Compound; Space group; System; Theory; Volume [Å3/atom]; observed
ordered ZnS0.5Te0.5; R3m, No. 160; -; MACE-MPA-0 (machine-learned potential); 24.7; -
Al1 W7; Cmmm, No. 65; -; MACE-MPA-0 (machine-learned potential); 15.8; -
C3 Nb2 Ta1; R32, No. 155; -; revPBE; 11.7; -
Ga6 In1 N8 Y1; C2/m, No. 12; -; SevenNet-0 (machine-learned potential); 11.1; -
GaS; P-6m2; -1.5% biaxial strain in the (0001) plane; CHGNet 0.3.0+D3(BJ) (machine-learned potential); 20.4; unstrained GaS (P63/mmc): volume = 21.57 Å³/atom (diffraction)
Ga1 Ti2; P63/mmc, No. 194; uniaxial [11-20] strain of +1%; PET-OMat-S (machine-learned potential); 16.3; unstrained Ga1 Ti2 (P63/mmc): volume = 16.15 Å³/atom (diffraction)
Al2 In2 N5 Y1; Cm, No. 8; uniaxial [010] strain of +2%; PBE; 14.1; -
γ-titanium aluminide; -; -; PBE; 16.2; -
Ag (silver); -; uniaxial [001] strain of -1%; SCC-DFTB (tight binding); 19.3; unstrained Ag (Fm-3m): volume = 17.06 Å³/atom (diffraction)
Cd1 Ge2 O7 Sn1; C2, No. 5; -0.8% (001) biaxial strain; r2SCAN; 12.9; -
Al2PAs; R3m; -3.6% biaxial strain in the (11-20) plane; GFN1-xTB (tight binding); 20.5; -
PdNi7Si8; Cm; -2% biaxial strain in the (001) plane; PBEsol; 12.0; -
Al1 Ga1 In2 N4; Pm, No. 6; uniaxial [001] strain of -1%; PET-MAD-S 1.6 (machine-learned potential); 13.1; -
Al8 S1 Se5 Te2; Pm, No. 6; uniaxial [100] strain of +1.5%; PBE+D3(BJ); 26.0; -
Co3Cu; I4/mmm; -; PET-OMat-S (machine-learned potential); 11.1; -
Ag3 In3 Li2; Cm, No. 8; +1.5% (001) biaxial strain; PBE; 19.6; -